At the rVV10 level, Ni5SbTe2 in No. 139 (at 4 GPa) shows a calculated band-gap energy of 0.00 eV.
According to PET-OMAD-S (machine-learned potential), PbTe3 in No. 123 has a G_Hill of 12.08 GPa, a VRH Young's modulus of 33.40 GPa, a C11 of 67.00 GPa, a C12 of 59.05 GPa, a C13 of 16.16 GPa and a C33 of 107.7 GPa.
At the DFT (r2SCAN) level, LuIrCoIn in No. 44 shows a mean density of states in a window of roughly ±0.4 eV centred on E_F of 0.437 states/eV per atom.
According to WC, δ-AuSn in No. 194 has a mean density of states in a window of roughly ±0.2 eV centred on E_F of 0.329 states/eV per atom and a Fermi velocity averaged over the Fermi surface of 11.42 10⁵ m/s.
According to HISS, Ge2Pb5C in Pmm2 (remark: doubtful: it relaxed to a cell whose proportions differ from the given one's by over 8%) has a volume of 27.2 Å³/atom.
According to hybrid DFT (HSE06), MoAgNi2 in I-4m2 has a volume of 13.1 Å³/atom.
According to hybrid DFT (HSE06), In5AlAs6 in No. 156 has a calculated band-gap energy of 0.70 eV.
According to DFT (r2SCAN), WC-type ZrS (+1% biaxial strain in the (10-10) plane) has a volume of 18.1 Å³/atom. Measurements on unstrained ZrS (P4/nmm) find a volume of 19.88 Å³/atom (diffraction).
According to SCAN, Zr2Nb2Zn in No. 139 has a volume of 19.0 Å³/atom.
According to DFT-LDA, Cu2GeS3 in No. 44 (remark: doubtful: it includes the strain energy of another functional's geometry) has a total energy with respect to the Cmc21 structure of -8.680 meV per atom.
At the PET-MAD-S 1.6 (machine-learned potential) level, Hf4RhGa in No. 123 shows a K_0 of 121 GPa.
At the hybrid DFT (HSE06) level, cubic HgTe in No. 216 (+1% uniaxial strain along [111]) shows a volume of 35.6 Å³/atom. Experimentally, unstrained HgTe (F-43m) has a volume of 33.85 Å³/atom (diffraction).
According to optB88-vdW, InBiS3 in No. 36 has an E_form of -0.57 eV/atom.
At the DFT (PBEsol) level, MgCdZn2Te2Se2 in No. 5 shows a highest zone-center phonon frequency of the computed cell of 290.8 cm⁻¹ and a mixing enthalpy with respect to I-42m MgCdZn2Te4 and I-42m MgCdZn2Se4 of 9.399 meV per atom.
At the hybrid DFT (HSE06) level, GaNbO4 in I-4 shows a calculated band-gap energy of 6.55 eV.
At the DFT (r2SCAN) level, Lu2NbPO8 in P-42m shows a volume of 11.1 Å³/atom.
According to optB86b-vdW, Ti4NiPd in No. 123 has a mean density of states in a window of roughly ±0.4 eV centred on E_F of 0.858 states/eV per atom.
At the DFT (PBEsol) level, Tl3BiS4 in I4/mmm (remark: without LO-TO splitting) shows a highest-frequency Γ mode without LO–TO splitting of 207 cm⁻¹.
At the GFN1-xTB (tight binding) level, SnSi2Ge3 in No. 8 (+2% biaxial strain in the (001) plane) shows a strain energy E_s of 7.018 meV per atom and an avg. in-plane stress (+ = tension) of 2.255 GPa.
At the DFT (r2SCAN) level, Mo2TiSi3 in Amm2 (+1.5% uniaxial strain along [010], other dimensions held) shows an average nearest-neighbor distance of 2.626 Å, a shortest Mo–neighbor distance in the first coordination shell of 2.605 Å and a maximum first-shell bond length around molybdenum of 3.250 Å.
According to r2SCAN0, Cu2O in No. 224 has a volume of 12.8 Å³/atom. Measurements on it find a volume of 12.97 Å³/atom (diffraction).
According to hybrid DFT (HSE06), rhombohedral Al4C3 (+2.4% uniaxial strain along [11-20]) has a calculated band-gap energy of 1.84 eV. As measured, unstrained Al4C3 (R-3m) has a band gap of 2.3 eV (single crystal, optical absorption).
According to DFT (r2SCAN), Sr3Ti2ZrO9 in P-3m1 (+1.2% biaxial strain in the (0001) plane) has a volume of 12.9 Å³/atom.
At the HSEsol+SOC level, Mg2Zn3Se4Te in No. 44 shows a calculated E_g^dir of 1.990 eV.
According to BEEF-vdW, K6Au4BrCl in No. 139 has a calculated band-gap energy of 0.70 eV.
According to HSEsol, VO in No. 129 (+2.25% shear strain between [100] and [001]) (remark: without LO-TO splitting) has a highest-frequency Γ mode without LO–TO splitting of 540 cm⁻¹.
At the B1WC level, Al3P2As in No. 44 (+1% biaxial strain in the (100) plane) shows a calculated E_g^dir of 2.272 eV.
According to hybrid DFT (HSE06), SrPdO3 in No. 182 has a calculated band-gap energy of 3.32 eV.
According to rigid-ion Morse (force field), Sr2SiO4 in No. 139 has a volume of 12.5 Å³/atom.
At the DFT (r2SCAN) level, In3GaAl2N6 in P3m1 (+1.2% biaxial strain in the (0001) plane) shows a softest optical mode frequency at q = 0 (negative if unstable) of 56.45 cm⁻¹.
At the hybrid DFT (HSE06) level, LaAu2ZnGa in No. 119 shows a mean density of states in a window of roughly ±0.2 eV centred on E_F of 0.536 states/eV per atom.
According to vdW-DF2, VWS2Te2 in No. 156 has a net magnetization of 0.14 Bohr magnetons per atom.